Computed values

When a neutral N vacancy (site 2 of 2) in β-Ge3N4 (P63/m) (28-atom cell, Ge-rich) is calculated with MS2 (remark: doubtful: it includes the strain energy of another functional's geometry), the E_form is 2.68 eV.
When a Ge-on-As substitution (GeAs) (site 5 of 6) in GaB5As6 (Cm) (substitution level 1/18) is calculated with MACE-MPA-0 (machine-learned potential), the energy of substitution is 0.77 eV.
When Ga6P5N (Cm) is calculated with DFT (PBEsol), the volume per atom is 18.5 Å3/atom.
When ZrSiC2 (P63mc) is calculated with DFT (PBE), the cell length a is 3.314 Å, the unit-cell parameter c is 11.29 Å, the crystallographic density D_x is 4.434 g cm⁻³, the mean distance to the closest neighbouring atom is 1.984 Å and the minimum distance between any two atoms is 1.910 Å.
When rock-salt NaCl(110) surface (d_slab = 15.8 Å) is calculated with LAK (remark: doubtful: it includes the strain energy of another functional's geometry), the γ_surf is 0.45 J m⁻². When NaCl (Fm-3m) is measured, the surface energy is 0.3 J/m² (in air, splitting).
When the (010) surface of FeB-type LaSi (Pnma) (5.9 Å film) is calculated with DFT (r2SCAN), the near-Fermi-level density of states (DOS, window half-width ≈ 0.2 eV) is 0.957 states/eV per atom.
When Al3PAs2 (Cm) is calculated with DFT (PBE), the cell length a is 6.921 Å, the unit-cell parameter b is 12.00 Å, the unit-cell parameter c is 3.998 Å, the crystallographic density D_x is 3.206 g cm⁻³, the mean distance to the closest neighbouring atom is 2.419 Å and the average distance between P and its 4 nearest neighbours is 2.398 Å.
We ran DFT-LDA on ordered HgSe0.5Te0.5(11-20) surface (P3m1) (d_slab = 6.6 Å) and found that its electron affinity (EA) is 4.44 eV.
We ran RPBE on GaAlPN (Pmm2) (remark: doubtful) and found that its near-Fermi-level density of states (DOS, window half-width ≈ 0.4 eV) is 0.047 states/eV per atom.
When TiAl3O6 (R3) is calculated with DFT (PBEsol), the E_form is -3.02 eV atom⁻¹.
We ran DFT (r2SCAN) on a Zr-on-Sn substitution (ZrSn) in ordered Sn0.5Si0.5O2 (Cmmm) (biaxial ε_∥ = +2% on (001) ≡ {001}_tet, doping level 1/4) (remark: doubtful: it includes the strain energy of another functional's geometry) and found that its energy of substitution is -4.93 eV.
We ran MACE-MPA-0+D3(BJ) (machine-learned potential) on ordered ZrGe0.5Si0.5O4 (I-4) and found that its E_form is -3.03 eV atom⁻¹.
We ran DFT (PBEsol) on Li3Ga2(0001) surface (R-3m) (d_slab = 4.6 Å) and found that its theoretical band gap is 0.00 eV.
When a neutral In-on-Ga antisite (InGa) in ordered In0.5Ga0.25Al0.25N (Pm) (32 atoms per supercell) is calculated with HSE06+D3(BJ), the theoretical maximum bandgap in the neighbourhood of the Fermi energy is 1.842 eV and the theoretical E_gap (HOMO-LUMO) is 1.842 eV.
We ran hybrid DFT (HSE06) on a neutral Li-on-Mg antisite (LiMg) in LiMgN (Pnma) (24 atoms per supercell) and found that its theoretical maximum bandgap in the neighbourhood of the Fermi energy is 3.422 eV and its theoretical E_gap (HOMO-LUMO) is 0.000 eV. In the lab, undoped LiMgN (alloy, Fm-3m) shows a band gap of 3.3 eV.
When antifluorite K2PtCl6 (Fm-3m) is calculated with DFT (PBE), the average ε_∞ is 3.375, the orientationally averaged refractive index in the long-wavelength limit is 1.837 and the birefringence Δn (n_e − n_o) is 0.000. In experiments on it, the refractive index is 1.825 (at 589 nm).
We ran DFT (PBEsol) on a Si-on-Ga substitution (SiGa) (site 1 of 3) in ordered Ga0.375Al0.625N (P3m1) (8.33% Si doping) and found that its theoretical maximum bandgap in the neighbourhood of the Fermi energy is 2.815 eV and its theoretical E_gap (HOMO-LUMO) is 0.000 eV.
We ran LAK on the (010) surface of Al5P2As2Sb (Imm2) (8.1 Å film) (remark: doubtful: it includes the strain energy of another functional's geometry) and found that its γ_surf is 0.84 J m⁻².
We ran HSE06@PBE on InGaS3 (R32) and found that its theoretical band gap is 1.33 eV. Measurements on InGaS3 (P61) find a band gap of 2.73 eV (imaging spectroscopic ellipsometry).
We ran DFT (PBEsol) on ordered Sn0.5Ge0.5Te (Cm) and found that its E_form is -0.19 eV atom⁻¹.
We ran optB86b-vdW on Co3PtGeSi3 (R3) (remark: doubtful: the average over energy may be far from the value at the Fermi level itself, and can even change the other way) and found that its near-Fermi-level density of states (DOS, window half-width ≈ 0.4 eV) is 0.398 states/eV per atom.
We ran DFT (PBE) on ordered Zn0.75Cd0.25O (Pm-3m) (remark: doubtful: the cell and its end members may not have kept one structure) and found that its mixing energy relative to CdO and ZnO in the Fm-3m structure is 87.95 meV per atom.
When neutral Li at an interstitial site (Li(i)) in ordered In0.75Ga0.25P (R3m) (32 atoms per supercell) is calculated with DFT (PBEsol), the max. displacement of host atoms is 0.075 Å.
When WTiN2(10-10) surface (P-3m1) (d_slab = 9.8 Å) is calculated with DFT (PBEsol), the near-Fermi-level density of states (DOS, window half-width ≈ 0.2 eV) is 0.360 states/eV per atom.
We ran DFT (PBE) on a Si-on-In substitution (SiIn) in InAs (Imm2) (doped at 1 in 16, biaxially strained by +2.25% in the (110) plane) and found that its cell length a is 4.289 Å, its unit-cell parameter b is 4.463 Å, its unit-cell parameter c is 6.312 Å, its doped-site bond distance d_avg, averaged over the 4 nearest neighbours is 2.469 Å and its change in cell volume per atom is -0.612 %.
We ran MACE-MPA-0+D3(BJ) (machine-learned potential) on ordered MoSe1.75S0.25 (R3m) and found that its E_form is -0.74 eV atom⁻¹.
We ran DFT (PBE) on ordered Mg0.8Zn0.2S (C2/m) and found that its cell length a is 12.19 Å, its unit-cell parameter b is 3.679 Å, its unit-cell parameter c is 9.006 Å, its crystallographic density D_x is 3.048 g cm⁻³, its mean distance to the closest neighbouring atom is 2.587 Å and its lattice parameter β (conventional cell) is 119.4 degrees.
We ran DFT (PBEsol) on TaZrCN (P3m1) and found that its cell length a is 3.062 Å, its unit-cell parameter c is 5.767 Å, its crystallographic density D_x is 10.58 g cm⁻³, its mean distance to the closest neighbouring atom is 2.254 Å and its average distance between Ta and its 6 nearest neighbours is 2.235 Å.
We ran DFT (PBE) on In2GaPAs2(100) surface (Imm2) (d_slab = 8.4 Å) and found that its IP is 4.98 eV.
When a (001)-cut slab of HfC (approx. thickness 12 Å, V instead of the outermost Hf) is calculated with DFT-LDA (remark: doubtful), the near-Fermi-level density of states (DOS, window half-width ≈ 0.2 eV) is 0.228 states/eV per atom.
When ordered Mg0.25Cd0.75S0.5Se0.5(010) surface (Cm) (d_slab = 6.3 Å) is calculated with DFT (PBEsol), the theoretical band gap is 1.90 eV.
We ran LAK on Fe2PtNi9 (P-3m1) and found that its near-Fermi-level density of states (DOS, window half-width ≈ 0.4 eV) is 0.686 states/eV per atom, its electron spin polarization in an energy window around E_F is -59.20 % and its max. atomic spin moment m_s is 3.253 μ_B.